DFT results

Compound & Space group & System & expt. & Theory & Remark & Result \\
\hline
Ba2SrCa7Cd2 & I4mm & - & - & r2SCAN+SOC & - & density of states within about 0.4 eV of the Fermi level 1.053 states/eV per atom \\
Ga₄NP₂As & I4̄2m & - & - & vdW-DF-cx & - & calculated smallest direct gap 0.720 eV \\
ZrAgSi & P-6m2 & - & - & r2SCAN-L & - & density of states within about 0.2 eV of the Fermi level 0.557 states/eV per atom; mean Fermi velocity 2.596 10⁵ m/s \\
VHf₃C₄ & Pmmm & - & - & PET-OMat-S (machine-learned potential) & - & formation energy -0.79 eV/atom \\
GaInLu₃N₅ & Imm2 & - & - & DFT-r2SCAN & doubtful & hole mass (harmonic mean over directions) 0.467 m_e \\
Hg₂ZnO₃ & Cc & - & - & DFT-PBEsol & doubtful & mean distance to the nearest neighbour 2.014 Å; lattice constant a 5.792 Å; lattice constant c 5.769 Å; β of the conventional cell 105.0 ° \\
In4GeSb2Te & I-42m & - & - & CAM-B3LYP & - & calculated smallest direct gap 2.336 eV \\
C40 CrSi₂ & - & - & highest zone-centre phonon 456 cm⁻¹ (the highest Raman-active mode, at 295 K, by Raman spectroscopy, on a single crystal) & DFT-PBEsol & without LO-TO splitting & highest zone-center phonon 483 cm-1 \\
Zn₂HgCdS₄ & Cm & under uniaxial strain of +1.5% in the [010] direction, other dimensions fixed & - & DFT-PBEsol & doubtful & static dielectric constant 11.8 \\
chalcopyrite CdGeAs2 & I-42d & +2.4% shear strain between [001] and [110] & - & DFT-PBEsol & - & lowest optical phonon at the zone centre (negative if imaginary) 41.24 cm⁻¹ \\
InTaO4 & Cmmm & +2% uniaxial strain along [100] & - & GLLB-SC & - & calculated smallest direct gap 4.744 eV \\
Heusler Co2MnGa & Fm-3m & +3% uniaxial strain along [111] & unstrained Co2MnGa (L2_1 full Heusler, Fm-3m): band gap 0 eV (metallic, no gap) & LAK & - & calculated band gap 0.00 eV \\